When a (10-10) film of Ti2Ga (about 8 Å thick, with Ag for the outermost Ga) is calculated with r2SCAN, the electronic DOS in a window of about ±0.2 eV centered on the Fermi energy is 1.306 states/eV per atom. We ran PBE+D3(BJ) on the (110) surface of LaH3 (Fm-3m) (11.7 Å film) and found that its ionization potential is 2.46 eV. We ran mBJ on a neutral S-on-Pb antisite in PbSnS2 (Amm2) (24-atom cell) and found that its total spin moment per cell is 2 Bohr magnetons and its maximum spin magnetic moment on a single atom is 0.778 Bohr magnetons. When HfTiS4 (P2/m) is calculated with PBE+D3(BJ), the cell parameter a is 5.637 Å, the lattice constant b is 3.490 Å, the c lattice constant is 6.039 Å, the crystal density is 4.956 g cm⁻³, the mean distance to the closest neighbouring atom is 2.449 Å and the lattice angle β of the conventional cell is 90.05 degrees. When the (010) surface plane of AuAlS$_3$ (No. 9) (22.5 Å slab) is calculated with PET-OMat-S (machine-learned potential), the surface energy γ is 0.09 J/m2. We ran PBEsol on HfCo$_4$Al$_8$ (No. 12) and found that its cell parameter a is 9.731 Å, its lattice constant b is 8.344 Å and its c lattice constant is 5.008 Å. In experiments on the (10-10) surface of ZnO (P63mc), the electron affinity is 4.6 eV ((10-10) face). When the (10-10) surface of wurtzite ZnO (P63mc) (5.7 Å film) is calculated with optB88-vdW, the electron affinity (EA) is 4.38 eV. As measured, NbC (Fm-3m) has a work function of 3.8 eV. When the (110) surface plane of NbC (No. 216) (6.8 Å slab) is calculated with rev-vdW-DF2, the work function Φ is 4.25 eV. When Ga$_2$Al$_3$AsSb$_4$ (No. 8) is calculated with PBEsol, the cell parameter a is 7.411 Å, the lattice constant b is 4.279 Å and the c lattice constant is 17.66 Å. When the (110) surface plane of Zr$_2$PdZn (No. 123) (9.5 Å slab) is calculated with PBE, the work function Φ is 4.23 eV. When a neutral vacancy on the Si sublattice in ordered Ge$_{0.5}$Si$_{0.5}$O$_2$ (No. 13) (periodic cell with 24 atoms) is calculated with PBE, the total spin moment per cell is 4 Bohr magnetons and the maximum spin magnetic moment on a single atom is 0.456 Bohr magnetons. In experiments on VMn2Al (Fm-3m), the ordered moment is 1.5 μB (for Mn, give or take 0.3, by neutron diffraction). When L21 VMn$_2$Al is calculated with PBEsol (remark: doubtful), the electronic DOS in a window of about ±0.4 eV centered on the Fermi energy is 0.694 states/eV per atom and the maximum spin magnetic moment on a single atom is 1.305 Bohr magnetons. When Co substituting for Ni in HfNi2Si2 (I4/mmm) (1 in 10) is calculated with PBEsol, the electronic DOS in a window of about ±0.4 eV centered on the Fermi energy is 0.557 states/eV per atom. We ran PBEsol on a neutral O self-interstitial in ferroelectric LiTaO$_3$ (periodic cell with 40 atoms) and found that its maximum atomic displacement in the host lattice is 0.756 Å. When a sheet of BiSbSe3 (R3m) (2 layers) is calculated with PBE+D3(BJ), the cleavage energy E$_{cl}$ is 0.42 J/m2. We ran PBE on AuCu3-type YSn3 (Pm-3m) (remark: doubtful) and found that its electronic DOS in a window of about ±0.2 eV centered on the Fermi energy is 0.485 states/eV per atom. Measurements on PtSn4 (orthorhombic PtSn4, Ccce) find a work function of 4.7 eV (film, (010) face, photoemission secondary electron cut-off). When the (001) surface plane of PtSn$_4$ (No. 68) (12.8 Å slab) is calculated with rev-vdW-DF2, the work function Φ is 4.43 eV. We ran PBE on CoAgCu$_3$ (No. 44) and found that its cell parameter a is 2.643 Å, its lattice constant b is 3.641 Å, its c lattice constant is 13.46 Å, its crystal density is 9.167 g cm⁻³, its mean distance to the closest neighbouring atom is 2.537 Å and its minimum interatomic distance is 2.489 Å. When the (010) surface plane of Cd$_2$Zn$_2$Se$_3$Te (No. 8) (8.4 Å slab) is calculated with PBE0@PBE, the ionization potential is 6.48 eV. When a substitutional Sb impurity at the Hg site in ordered Hg$_{0.25}$Zn$_{0.75}$S (No. 115) (at a (001) biaxial strain of +1.2% (ordered structure's axes), site fraction 1/4) is calculated with HSE06 (remark: doubtful: the moment doesn't fit the electron count, so bands are partly filled on this k-mesh), the computed widest band gap in the vicinity of the Fermi level is 1.690 eV, the computed energy separation between the highest filled and lowest empty states is 0.000 eV, the total spin moment per cell is 0.750 Bohr magnetons and the maximum spin magnetic moment on a single atom is 0.174 Bohr magnetons. When the (11-20) surface plane of CuPt-type GaAs$_{0.5}$Sb$_{0.5}$ (6.3 Å slab) is calculated with revPBE, the ionization potential is 4.60 eV. As measured, Na3Bi (P63/mmc) has a density of 3.7 g/cm³ (X-ray density). We ran PBEsol on cubic Na$_3$Bi and found that its cell parameter a is 7.594 Å, its crystal density is 4.216 g cm⁻³, its mean distance to the closest neighbouring atom is 3.288 Å and its minimum interatomic distance is 3.288 Å. When a free-standing 2D crystal of CaCdI$_4$ (No. 10) (2-layer) is calculated with PET-MAD-S 1.6+D3(BJ) (machine-learned potential), the cleavage energy E$_{cl}$ is 0.20 J/m2. We ran LDA on a free-standing 2D crystal of Sb$_2$SeTe$_2$ (No. 160) (layer count 1) (remark: doubtful) and found that its electron affinity (EA) is 4.39 eV.